When As2S3 (P-1) is measured, a = 5.758, b = 8.717, c = 10.268 Å (single crystal, single-crystal X-ray diffraction, on the paper's own axes). We ran r²SCAN+D3(BJ) on anorpiment (As2S3) in No. 2 and found that its lattice parameter along the a axis is 5.768 Å, its unit cell dimension b is 8.784 Å and its c is 10.26 Å.
We ran DFT-r2SCAN on orthorhombic Cu2Ga9Sc3 in No. 71 and found that its lattice parameter along the a axis is 4.015 Å, its unit cell dimension b is 9.755 Å and its c is 11.72 Å.
When Ag_Al in chalcopyrite AlCuS2 in No. 122 (1 of 10 replaced) is calculated with DFT-r2SCAN, the lattice parameter along the a axis is 5.315 Å, the c is 10.53 Å, the average bond length at the dopant site (4 nearest neighbors) is 2.465 Å and the lattice volume change on a per-atom basis is 1.223 %.
When Sn substituting for In in CaAu2In in P63/mmc (1 in 8) is calculated with DFT-r2SCAN, the lattice parameter along the a axis is 4.742 Å, the c is 9.132 Å, the average bond length at the dopant site (6 nearest neighbors) is 2.883 Å and the lattice volume change on a per-atom basis is 0.095 %.
When NaCaCoH6 in F-43m is calculated with DFT-HSE06, the lattice parameter along the a axis is 6.959 Å, the mass density is 2.524 g/cm³, the average nearest-neighbor distance is 1.742 Å and the shortest interatomic distance d_min is 1.535 Å.
We ran DFT-r2SCAN on Nb substituting for V in YVO4 in I41/amd (1 in 6) and found that its lattice parameter along the a axis is 7.151 Å, its c is 6.360 Å, its average bond length at the dopant site (4 nearest neighbors) is 1.834 Å and its lattice volume change on a per-atom basis is 1.582 %.
We ran r²SCAN+D3(BJ) on Sb substituting for Sn in VSnS2Se2 in P-3m1 (1 in 4) and found that its lattice parameter along the a axis is 3.559 Å, its c is 11.97 Å, its average bond length at the dopant site (6 nearest neighbors) is 2.580 Å and its lattice volume change on a per-atom basis is 0.379 %.
When Sn_Al (12-fold site) in orthorhombic Al2CuIr in No. 67 (1 of 24 replaced) is calculated with DFT-r2SCAN, the lattice parameter along the a axis is 5.111 Å, the unit cell dimension b is 8.069 Å, the c is 5.226 Å, the average bond length at the dopant site (12 nearest neighbors) is 2.763 Å and the lattice volume change on a per-atom basis is 1.375 %.